First-principles data

Compound  Space group  lab value  Functional  Bulk modulus [GPa]
tetragonal Li₂B₄O₇  I4₁cd  -  r2SCAN meta-GGA  43
rock-salt CaSe  Fm-3m  bulk modulus = 49 GPa (NaCl type, mean cation polyhedral modulus, equals crystal's by symmetry)  vdW-DF2  46
orthorhombic Fe₄O₅  Cmcm  bulk modulus = 190 GPa (single-crystal and powder X-ray diffraction in neon)  r²SCANh  209
monoclinic CsH₂PO₄  P2₁/m  -  rev-vdW-DF2, Reuss's bound, as under hydrostatic pressure  23
antifluorite Mg₂Ge  Fm-3m  bulk modulus = 54.6 GPa (Voigt average from measured stiffnesses)  OFR2  56
halite (NaCl)  -  bulk modulus = 23.8 GPa (302 K, ultrasonic)  AM05  22
Mo2BC  Cmcm  -  DFT-LDA  353
YAP (YAlO₃)  -  bulk modulus = 200.4 GPa  r²SCAN+rVV10  213